formula, space group, case, lab value, functional, remark, calculated band-gap energy [eV]
rhombohedral InAlSb2 (indium aluminum antimonide), R3m, sheared by +6.75% between the [11-20] and [0001] axes, -, PW91, doubtful: the gap is so narrow that the bands may be crossed or inverted, 0.07
tetragonal TiWO5 (titanium tungsten oxide), I4mm, at 9 GPa, -, LDA, -, 0.62
tetragonal HfZrSe4 (hafnium zirconium selenide), P-4m2, -, -, HSE06@PBE, -, 1.11
1T-NbTe2, P-3m1, -, "NbTe2 (phase not stated): band gap = 0 eV (metallic, no gap)", optB88-vdW, -, 0.00
trigonal PbSbAsO6, P312, -, -, HSE06, -, 3.18
orthorhombic phosphorus pentaselenide (P2Se5), Fdd2, -, -, r2SCAN, -, 0.84
monoclinic GaAl2N3 (gallium aluminum nitride), Cm, ordered Cm structure with 50% unlike-atom pairs, "GaAl2N3 (alloy, P63mc): band gap = 4.87 eV (film, optical transmittance and reflectance)", HSE06@PBE, -, 4.71
trigonal Ga2AlPAs2, P3m1, -, -, SCAN, -, 1.34
hexagonal La2O3, P-3m1, +1.5% biaxial strain in the (0001) plane, unstrained La2O3 (P-3m1): band gap = 5.4 eV, HSE06@PBE, -, 5.54
KO3Cl phase II, -, -, KO3Cl (P21/m): band gap = 8.0 eV (reflection and photoemission yield spectra), GW (G₀W₀@PBE), -, 8.50
HfZrO4, Pc, "+2% uniaxial strain along [010], other dimensions held", -, HSE06@PBE, -, 5.84
2H-zinc sulfide, -, +1% (10-10) biaxial strain, "unstrained ZnS (2H, P63mc): band gap = 3.91 eV (2 K, gap at Gamma)", revPBE+D3, -, 2.51
KCuTiN2, P-4m2, "+1% biaxial strain in the (001) plane, other dimensions held", -, LDA, -, 0.99
orthorhombic WMo3N4 (tungsten molybdenum nitride), Fmm2, -, -, LAK, -, 0.00
orthorhombic MnCo2Ni intermetallic, Pmma, under uniaxial strain of +2% in the [010] direction, -, PBEsol, -, 0.00
trigonal Al2PAs, P3m1, under uniaxial strain of +2% in the [0001] direction, -, HSE06@PBE, -, 1.83
rhombohedral MgBi2TiO6 (magnesium bismuth titanium oxide), R-3, +1.5% (0001) biaxial strain, -, B3LYP, -, 4.17
orthorhombic MgZnO2 (magnesium zinc oxide), Pmn21, -, Mg0.5Zn0.5O (alloy): band gap = 4.5 eV (film), PBE, -, 1.79
orthorhombic HgMnTe2 (mercury manganese telluride), Pmmm, -, -, HSE03, -, 0.00
monoclinic Sn2SiS4, P21/c, under uniaxial strain of +1.5% in the [010] direction, "unstrained Sn2SiS4 (monoclinic, P21/c): band gap = 2.0 eV", HSE06@PBE, -, 2.58
rhombohedral CdSiN2, R3m, -, -, mBJ, doubtful: so small a gap may close between the k-points, 0.05
orthorhombic SrCaTiSnO6, Pmmm, at 10 GPa, -, HSE06, -, 4.68
rhombohedral InGa4Al3Sb8 (indium gallium aluminum antimonide), R3m, -1.2% (10-10) biaxial strain, -, PBE+D4, doubtful: so small a gap may close between the k-points, 0.04
monoclinic In3GaTe2Se2, C2, under uniaxial strain of -2.4% in the [001] direction, -, HSE06, -, 0.70
ScBiGa2O6, R3, on the lattice of YBiGa2O6, -, GW (G₀W₀@PBE), -, 3.75
monoclinic HfZrCN, P2/m, -, -, MS2, -, 0.00
β-silicon nitride, -, -, Si3N4 (amorphous): band gap = 5.0 eV (stoichiometric), LAK, -, 5.41
hexagonal Cu4MgSn intermetallic, P-6m2, at 10 GPa, -, r2SCAN, -, 0.00
hexagonal bismuth bromide (BiBr3), P63/m, -, -, HSE06@PBE, -, 3.48
Ge2SiN4, Cc, +1.12% shear strain between [010] and [001], -, HSE06@PBE, -, 4.15
trigonal Cd2HgZnS4 (cadmium mercury zinc sulfide), P3m1, ordered P3m1 structure with 10% unlike-atom pairs, -, revPBE, -, 0.63
monoclinic NbPtTe4 (niobium platinum telluride), P2/m, -, -, LAK, -, 0.00